r²SCAN gives GaCu₂ScO₄ [P-3m1, No. 164] (remark: without LO-TO splitting) a highest phonon wavenumber at q = 0 (without LO–TO splitting) of 753 cm^-1. MACE-MPA-0 (machine-learned potential) gives PbHfGeSiO₈ [P2, No. 3] (remark: without LO-TO splitting) a highest phonon wavenumber at q = 0 (without LO–TO splitting) of 712 cm^-1. PBE gives InCu₂Ag [P4/mmm, No. 123] (remark: without LO-TO splitting) a highest phonon wavenumber at q = 0 (without LO–TO splitting) of 176 cm^-1. SevenNet-0 (machine-learned potential) gives CrNb₂WN₄ [P-3m1, No. 164] (remark: not the ground state; without LO-TO splitting) a highest phonon wavenumber at q = 0 (without LO–TO splitting) of 444 cm^-1. Stillinger-Weber (force field) gives Zn₃SeTe₂ [P3m1, No. 156] (remark: without LO-TO splitting) a highest phonon wavenumber at q = 0 (without LO–TO splitting) of 309 cm^-1. rev-vdW-DF2 gives AgW [Pm-3m, No. 221] (at p = 2 GPa) (remark: without LO-TO splitting) a highest phonon wavenumber at q = 0 (without LO–TO splitting) of 165 cm^-1. GFN1-xTB (tight binding) gives CaF2-type cobalt disilicide (ε_biax = +1.5% in the (001) plane, all other strains zero) (remark: without LO-TO splitting) a highest phonon wavenumber at q = 0 (without LO–TO splitting) of 311 cm^-1. PET-OMat-S (machine-learned potential) gives cubic indium(III) phosphide [F-43m, No. 216] (remark: without LO-TO splitting) a highest phonon wavenumber at q = 0 (without LO–TO splitting) of 284 cm^-1. Measurements on it find a highest zone-centre phonon of 306.9 cm⁻¹ (zinc blende (B3), confocal micro-Raman). GFN1-xTB (tight binding) predicts that AlGa₂P₃ [P3m1, No. 156] ((0001)-plane biaxial strain: +1.2%) (remark: without LO-TO splitting) has a highest phonon wavenumber at q = 0 (without LO–TO splitting) of 399 cm^-1. MACE-MPA-0 (machine-learned potential) gives InB4Sb5 [R3m] (remark: without LO-TO splitting) a highest phonon wavenumber at q = 0 (without LO–TO splitting) of 492 cm^-1. AM05 predicts that wurtzite AlAs [P63mc] (-3% biaxial strain in the (10-10) plane, other dimensions held) (remark: without LO-TO splitting) has a highest phonon wavenumber at q = 0 (without LO–TO splitting) of 388 cm^-1. In the lab, unstrained AlAs (zinc blende, F-43m) shows a highest zone-centre phonon of 363 cm⁻¹ (Raman). PBEsol gives In₅PAs₄ [I-4, No. 82] ((001)-plane biaxial strain: +2%) (remark: without LO-TO splitting) a highest phonon wavenumber at q = 0 (without LO–TO splitting) of 297 cm^-1. MACE-MPA-0+D3(BJ) (machine-learned potential) gives Zn₃HgMg₂S₆ [P3m1, No. 156] (remark: without LO-TO splitting) a highest phonon wavenumber at q = 0 (without LO–TO splitting) of 381 cm^-1. PBE predicts that Si₄C₃Ge [P-43m, No. 215] (remark: without LO-TO splitting) has a highest phonon wavenumber at q = 0 (without LO–TO splitting) of 638 cm^-1. PET-OMat-S (machine-learned potential) predicts that CuGeSeTe [P4/mmm, No. 123] (remark: without LO-TO splitting) has a highest phonon wavenumber at q = 0 (without LO–TO splitting) of 129 cm^-1. PBE predicts that InAgPCl [P3m1, No. 156] ((10-10)-plane biaxial strain: +3%) (remark: without LO-TO splitting) has a highest phonon wavenumber at q = 0 (without LO–TO splitting) of 310 cm^-1. PBE+D3(BJ) gives CaAg₂H₂Cl₂ [P4/mmm, No. 123] (remark: without LO-TO splitting) a highest phonon wavenumber at q = 0 (without LO–TO splitting) of 1664 cm^-1. SevenNet-0 (machine-learned potential) gives B2 GaIr (remark: without LO-TO splitting) a highest phonon wavenumber at q = 0 (without LO–TO splitting) of 107 cm^-1. MACE-MPA-0 (machine-learned potential) predicts that In₂SnSiO₆ [I4/m, No. 87] (remark: without LO-TO splitting) has a highest phonon wavenumber at q = 0 (without LO–TO splitting) of 692 cm^-1. MACE-MPA-0+D3(BJ) (machine-learned potential) gives Ga₃GdO₆ [Cm, No. 8] (remark: without LO-TO splitting) a highest phonon wavenumber at q = 0 (without LO–TO splitting) of 686 cm^-1. GFN1-xTB (tight binding) predicts that boron nitride [P-6m2, No. 187] (uniaxial [11-20] strain of +3%, laterally clamped) (remark: without LO-TO splitting) has a highest phonon wavenumber at q = 0 (without LO–TO splitting) of 1191 cm^-1. Measurements on unstrained BN (hexagonal, AA' stacking, P63/mmc) find a highest zone-centre phonon of 1366 cm⁻¹ (Raman spectroscopy). MACE-MPA-0 (machine-learned potential) predicts that NiHfSi₄ [R-3m, No. 166] (remark: without LO-TO splitting) has a highest phonon wavenumber at q = 0 (without LO–TO splitting) of 375 cm^-1. CHGNet 0.3.0+D3(BJ) (machine-learned potential) predicts that diamond (carbon) ((001)-plane biaxial strain: -1.5%) (remark: without LO-TO splitting) has a highest phonon wavenumber at q = 0 (without LO–TO splitting) of 1080 cm^-1. When unstrained C (diamond, Fd-3m) is measured, the highest zone-centre phonon is 1332 cm⁻¹ (single crystal, Raman). PBE predicts that SnGeSe₄ [P-42₁m, No. 113] (remark: without LO-TO splitting) has a highest phonon wavenumber at q = 0 (without LO–TO splitting) of 194 cm^-1. PBE predicts that hexagonal close-packed ruthenium metal (ε_biax = -2.4% in the (10-10) plane, all other strains zero) (remark: without LO-TO splitting) has a highest phonon wavenumber at q = 0 (without LO–TO splitting) of 300 cm^-1. PBE gives GaIn₂AsSb₂ [P3m1, No. 156] (under uniaxial strain of -1% in the [1-100] direction) (remark: without LO-TO splitting) a highest phonon wavenumber at q = 0 (without LO–TO splitting) of 201 cm^-1. PBE gives zinc-blende cadmium sulphide (at p = 2 GPa) (remark: without LO-TO splitting) a highest phonon wavenumber at q = 0 (without LO–TO splitting) of 232 cm^-1. In the lab, CdS (F-43m) shows a highest zone-centre phonon of 246 cm⁻¹ (film, 4.1 nm, 100 K, in situ resonant Raman). MACE-MPA-0 (machine-learned potential) predicts that Co₃Nb₃GeSi₂ [P-6, No. 174] (remark: without LO-TO splitting) has a highest phonon wavenumber at q = 0 (without LO–TO splitting) of 410 cm^-1. PBE predicts that La₅Sb₃ [P6₃/mcm, No. 193] (in the La₅Pb₃ lattice) (remark: without LO-TO splitting) has a highest phonon wavenumber at q = 0 (without LO–TO splitting) of 131 cm^-1. MACE-MPA-0 (machine-learned potential) predicts that TaSbS₅ [P2/m, No. 10] (remark: without LO-TO splitting) has a highest phonon wavenumber at q = 0 (without LO–TO splitting) of 395 cm^-1. SevenNet-l3i5 (machine-learned potential) gives IrRuGeSi [P4mm, No. 99] ((001)-plane biaxial strain: -0.5%) (remark: without LO-TO splitting) a highest phonon wavenumber at q = 0 (without LO–TO splitting) of 331 cm^-1. PET-OMAD-S+D3(BJ) (machine-learned potential) predicts that elpasolite LuLiCs₂Cl₆ (remark: without LO-TO splitting) has a highest phonon wavenumber at q = 0 (without LO–TO splitting) of 358 cm^-1.